Calculated properties

Calculations on BaSrMg4In2Ga2 in Amm2 with PBEsol yield a mean atomic volume of 26.2 Å3/atom.
In experiments on In0.5Ga0.5N (alloy, wurtzite, P63mc), the band gap is 1.75 eV (film, 295 K, optical absorption). With r2SCAN0, we obtain for ordered In₀.₅Ga₀.₅N in I4̄2d, tetragonal (-1% biaxial strain parallel to (001)) a calculated band gap of 2.44 eV.
With PBEsol, we obtain for the Fe-Zn compound Fe₃Zn in P4/mmm, tetragonal (remark: doubtful: it relaxed to a cell whose proportions differ from the given one's by over 8%) a magnetic moment per atom of 0.64 μB per atom.
Calculations on GeSiC₃ in R3̄m, rhombohedral with r2SCAN-L (remark: doubtful: it includes the strain energy of another functional's geometry) yield a ΔHf of 0.41 eV/atom.
In the lab, CdS0.6Te0.4 (alloy) shows an optical gap of 1.54 eV (film, direct allowed transition, Tauc plot). Calculations on ordered CdS₀.₆Te₀.₄ in I4̄m2, tetragonal (-0.75% strain applied along the [001] axis) with rev-vdW-DF2 yield a calculated band gap of 0.32 eV.
Calculations on wurtzite CdO with PBEsol yield a maximum phonon frequency at Γ (simulation cell) of 448.0 cm⁻¹.
Calculations on Cu₂AlInW₄O₁₆ in C2, monoclinic with LDA+U (remark: doubtful) yield an orientationally averaged effective hole mass (harmonic average) of 3.452 m_0.
Experimentally, GaS (β, P63/mmc) has a highest zone-centre phonon of 357.6 cm⁻¹ (298 K, A1g mode, Raman). Calculations on GaS (gallium sulfide) in C2/m, monoclinic with r2SCAN+D3(BJ) (remark: without LO-TO splitting) yield a top zone-centre optical mode of 377 cm⁻¹.